orthorhombic perovskite AgNbO3 [Pbcm, orthorhombic]
functional: r²SCAN0
calculated bandgap: 4.31 eV
lab value: optical gap 2.8 eV (roughly, at an unstated temperature, by optical absorption, on a polycrystal)

LiZnN [F-43m], on the r2SCAN structure
functional: TASK
calculated bandgap: 1.48 eV
lab value: band gap 1.98 eV (photoacoustic spectroscopy)

wurtzite ZnO [P63mc, hexagonal], at the r2SCAN geometry
functional: HSE06 hybrid DFT
calculated bandgap: 2.51 eV
lab value: band gap 3.37 eV (powder, 10 K, photoluminescence)

monoclinic CsBa2SnS4Cl [P21/c, monoclinic], at the r2SCAN+rVV10 geometry
functional: HSE06 hybrid DFT
calculated bandgap: 3.77 eV
lab value: CsBa2SnS4Cl (α, monoclinic): band gap 2.6 eV

RbTbSe2 [R-3m], on the r2SCAN+rVV10 structure
functional: LC-ωPBE
remark: 4f levels left out
calculated bandgap: 7.30 eV

B20 FeGe [P213, cubic]
functional: PBE0
calculated bandgap: 0.00 eV
lab value: band gap 0 eV (a metal, no gap)

SrCd2Sb2 [P-3m1]
functional: HSE06+D3
calculated bandgap: 0.75 eV

CsCl-type TlCl
functional: vdW-DF2
calculated bandgap: 2.33 eV
lab value: band gap 3.22 eV (indirect)

CaI2 [P-3m1]
functional: revTPSS
remark: it relaxed far from the starting structure
calculated bandgap: 4.12 eV
lab value: band gap 6.0 eV

rhombohedral KIO3 [R3m, rhombohedral]
functional: r²SCAN0
calculated bandgap: 4.90 eV
lab value: KIO3 (P1): optical gap 4.02 eV (single crystal, 298 K, optical absorption edge)

half-Heusler LiCdP [F-43m], on the r2SCAN structure
functional: LC-ωPBE
calculated bandgap: 5.79 eV
lab value: band gap 1.3 eV (half-Heusler)

alpha-Dy2S3
functional: DFT (PBEsol)
remark: 4f levels left out
calculated bandgap: 0.52 eV
lab value: band gap 1.77 eV (orthorhombic)

chalcopyrite CuInS2, at the r2SCAN geometry
functional: HSE06 with spin-orbit coupling
calculated bandgap: 1.18 eV
lab value: band gap 1.53 eV (chalcopyrite, single crystal, 300 K, spectroscopic ellipsometry)

γ-CuCl
functional: HSE06+D3
calculated bandgap: 2.42 eV
lab value: band gap 3.43 eV (zincblende, direct, Gamma6-Gamma7)

monoclinic NaCeP2Se6 [P21/c, monoclinic]
functional: optB88-vdW
calculated bandgap: 0.30 eV

orthorhombic perovskite SrZrO3 [Pnma, orthorhombic], at the r2SCAN geometry
functional: PBE0
calculated bandgap: 6.08 eV